Calculated properties

FrLiMoO4 in F-43m | r2SCAN+U | computed minimum direct energy gap: 5.01 eV | bandgap calculated with spin–orbit coupling (SOC): 4.91 eV | computed SOC-corrected minimum direct gap: 5.01 eV
calcium magnesium silicide (CaMgSi) in F-43m, #216 | HSE06 | computed minimum direct energy gap: 1.69 eV | bandgap calculated with spin–orbit coupling (SOC): 1.08 eV [experiment: CaMgSi (Pnma): band gap = 0.26 eV (photoemission)]
Ho6NpO12 in R-3 | HSE06 (remark: 4f levels left out) | computed minimum direct energy gap: 3.84 eV
Cs2TcF7 in C2/c | HSE06 | computed minimum direct energy gap: 3.90 eV
Cs2Ag(CO3)2 in C2/m, #12 | r²SCAN | computed minimum direct energy gap: 0.42 eV
C14H14Sn in P-1, #2 | HSE06 | computed minimum direct energy gap: 3.59 eV | bandgap calculated with spin–orbit coupling (SOC): 3.47 eV | computed SOC-corrected minimum direct gap: 3.59 eV
KAmSiSe4 in P21, #4 | HSE06 | computed minimum direct energy gap: 1.53 eV
K3CeBi3Se8 in R-3m | r2SCAN+rVV10 | computed minimum direct energy gap: 1.12 eV | bandgap calculated with spin–orbit coupling (SOC): 1.02 eV